Crystal & Space group & System & Method & Remark & Result & experiment \\
\hline
TaSi3C4 & P3m1 & - & PET-OMat-S (machine-learned potential) & without LO-TO splitting & highest Γ-point phonon frequency 844 1/cm & - \\
monoclinic InGaO3 & C2/m & (100) surface, 6.5 Å film & DFT (PBE) & - & EA 4.90 eV & - \\
TaReS2Te2 & Imm2 & neutral S-on-Re antisite, 24-atom cell & r2SCAN meta-GGA & - & DOS near E$_{F}$ (about ±0.4 eV) 0.357 states/eV per atom & - \\
MgCd$_{2}$ZnS$_{4}$ (magnesium cadmium zinc sulfide) & Cm & - & DFT (PBEsol) & - & V/N 22.8 Å³ per atom & - \\
ZrCuSi2 & P4/nmm & (100) surface, 7.3 Å film & DFT (PBEsol) & - & work function φ 4.39 eV & - \\
AlAsGaSb & P3m1 & - & DFT (PBEsol) & - & length of lattice vector a 4.173 Å; unit cell dimension c 6.886 Å; mass per unit volume 4.692 g/cm3; average nearest-neighbor distance ⟨d$_{NN}$⟩ 2.520 Å; minimum atomic pair distance r$_{min}$ 2.473 Å & - \\
CaAl$_{2}$Si$_{2}$ (calcium aluminum silicide) & P-3m1 & - & DFT (PBEsol) & - & length of lattice vector a 4.131 Å; unit cell dimension c 6.983 Å & a = 4.13, c = 7.145 Å (single crystal, single-crystal X-ray diffraction) \\
nitratine (NaNO3) & R-3c & F substituting for O, 16.7% F & DFT-LDA & - & net spin magnetic moment per cell 1 μ_B; maximum local spin moment 0.461 μ_B & - \\
AlGaPSb & R3m & (11-20) slab, 6.2 Å thin film & PBE+D3 & - & computed energy gap 0.18 eV & - \\
Sn3SiO8 & Cmmm & neutral O vacancy (next to 3 Sn), 24-atom cell & HSE06+D3(BJ) & - & computed maximum gap around the Fermi energy 2.232 eV; computed energy of the lowest unoccupied state relative to the highest occupied state 2.232 eV & - \\
As$_{4}$In$_{5}$P & R3m & (11-20) slab, 8.6 Å thin film & PET-OMat-S (machine-learned potential) & - & surface formation energy 0.46 J/m^2 & - \\
Sn$_{5}$C$_{3}$ (tin carbide) & P-43m & gallium substituting for tin (4-fold site), site fraction 1/20 & DFT (PBE) & doubtful & DOS near E$_{F}$ (about ±0.4 eV) 0.304 states/eV per atom & - \\
Li2GaAlO4 & C2/m & (010) surface, 4.3 Å film & HSE06@PBE & - & computed energy gap 3.68 eV & - \\
RuCoSi$_{2}$ (ruthenium cobalt silicide) & P4/mmm & - & vdW-DF-cx & doubtful: it includes the strain energy of another functional's geometry & formation energy -0.51 eV/atom & - \\
crednerite (CuMnO$_{2}$) & - & magnesium substituting for manganese, site fraction 1/9 & r2SCAN meta-GGA & not the ground state; doubtful: it includes the strain energy of another functional's geometry & energy of substitution -1.66 eV & - \\
InAlS$_{3}$ (indium aluminum sulfide) & R3c & - & DFT (PBE) & - & harmonic average of the effective mass of holes over crystal directions 0.689 mₑ & - \\